monoclinic Te4As3PS2 [Cm, monoclinic] was studied in r2SCAN+D3(BJ) (remark: doubtful), where its ε_s equals 91.6.
MgAu2F8 [C2/m] was studied in HISS+SOC, where its theoretical band gap equals 4.90 eV.
Within HSE06, the (11-20) surface of TiNb3CN3 [R3m] (6.2 Å film) (remark: doubtful: it includes the strain energy of another functional's geometry) is found to have an E_surf of 2.67 J/m².
A neutral Va_S center (site 2 of 5) in monoclinic CdZn4S5 [Cm, monoclinic] (periodic cell with 30 atoms) was studied in DD-RSH-CAM, where its theoretical largest energy gap near the Fermi level equals 3.146 eV and its theoretical electronic gap between occupied and empty levels equals 3.146 eV. Measurements on CdZn4S5 (alloy, F-43m) find a band gap of 3.25 eV (film, 190 nm, optical absorption).
Within WC, a Hg_Zn center in tetragonal AuCu4Zn4 [I4/mmm, tetragonal] (on 1 of 12 sublattice sites) (remark: doubtful: it includes the strain energy of another functional's geometry) is found to have a substitutional energy of 0.27 eV.
Within r2SCAN, tetragonal Ca4RhPd3 [P4/mmm, tetragonal] is found to have an a-axis length of 4.903 angstrom and a c-axis lattice parameter of 6.969 angstrom.
Within HSE06+BSE, monoclinic Hf3SnO8 [P2, monoclinic] is found to have an E_B of the lowest-lying direct exciton of 0.650 eV, a lowest bright exciton energy of 4.965 eV and a refractive index n at 589 nm with electron-hole interaction of 2.091.
Within r2SCAN, monoclinic In2B2PAs3(010) [Cm, monoclinic] (5.6-Å-thick slab) is found to have an E_surf of 0.32 J/m².
Within r2SCAN+rVV10, triclinic SnBGe10 [P1, triclinic] (widely separated impurity pair) (remark: doubtful: it includes the strain energy of another functional's geometry) is found to have a pair association energy (negative favors association) of 0.112 eV.
hexagonal PtAg5(10-10) [P-62m, hexagonal] (8.5-Å-thick slab) was studied in HSE06, where its theoretical band gap equals 0.00 eV.
Within TASK, orthorhombic RbKC2O2 [Cmcm, orthorhombic] is found to have a theoretical band gap of 4.83 eV.
orthorhombic Zr3CAs(110) [Cmcm, orthorhombic] (13.3-Å-thick slab) was studied in r2SCAN, where its E_surf equals 2.28 J/m².
Within BLYP, monoclinic Ag4Zn [C2/m, monoclinic] is found to have a density of electronic states g(E) within roughly 0.2 eV on either side of the Fermi level of 0.271 states/eV per atom.
orthorhombic hafnia(010) [Pbcn, orthorhombic] (11.4-Å-thick slab) was studied in HSEsol+SOC, where its valence band maximum below the vacuum level equals 7.98 eV.
tetragonal CaAu4Ag2 [I4/mmm, tetragonal] was studied in PBEsol (remark: without LO-TO splitting), where its highest-frequency Γ mode without LO–TO splitting equals 224 cm^-1.
A neutral Ti_Pt center (next to 2 Pt, 8 Si and 4 W) in tetragonal TiWPt2Si4 [P4/mmm, tetragonal] (supercell size: 32 atoms, reference: pure elements) was studied in r2SCAN, where its E_form equals 0.87 eV.